Calculated properties

Calculations on Fe3Ge2O8 [Cmce, No. 64] with HSE06 hybrid DFT yield a volume per atom of 10.9 A^3/atom. Experiment gives Fe3Ge2O8 (P21/c) a volume of 11.06 Å³/atom (diffraction). Calculations on the (11-26) face of SnCa3O [R-3m, No. 166] with r2SCAN meta-GGA (remark: may be polar) yield a surface energy γ of 1.03 J/m2. Calculations on Au5Os15Ti4Hf14 [C2/m, No. 12] (spin-paired calculation) with r2SCAN meta-GGA yield a computed energy gap of 0.00 eV. Calculations on Be4GeSi3N8 [P1, No. 1] with r²SCAN, averaged at 300 K, over all directions yield an average hole effective mass of 1.68 m0. Calculations on TiFe2Sr3O8 [P4/mmm, No. 123] with r²SCAN+U yield a shear modulus of 77 GPa and an elastic modulus of 196 GPa. Calculations on In31MnAs31S [R3m, No. 160] with r²SCAN+rVV10 yield a density of 5.55 g/cc, an energy above the convex hull of competing phases of 14 meV atom⁻¹, a cohesive energy per atom of 3.24 eV per atom and a density of states at the Fermi level of 0.00 per eV per atom. Calculations on WTi5Zr3AlO20 [P-1, No. 2] with r2SCAN meta-GGA yield an electronic part of the relative permittivity at the r²SCAN level of 5.86. Calculations on VF5 [P1] with r²SCAN+rVV10 yield a bulk modulus of 5 GPa. Calculations on GaInCaO4 [P4122, No. 91] with a hybrid's calculation of manganese's light (HSE06 ΔSCF on r²SCAN+U's structure, scaled to measurement) yield a Mn²⁺ photoluminescence (PL) energy of 1.56 eV. Calculations on Ca5Ge2Po2 [I41/acd, No. 142] with HSE06 hybrid DFT yield a computed minimum direct energy gap of 1.55 eV and a computed energy gap including spin-orbit interaction of 1.39 eV. With r2SCAN meta-GGA, we obtain for TaMo7PdAu3 [C2/m] a density of 13.25 g/cc, an energy above the convex hull of competing phases of 115 meV atom⁻¹, a cohesive energy per atom of 5.12 eV per atom and a density of states at the Fermi level of 0.56 per eV per atom. Calculations on BaHf6N8 [P2/c] with r²SCAN+rVV10 yield an E_form of -1.89 eV per atom.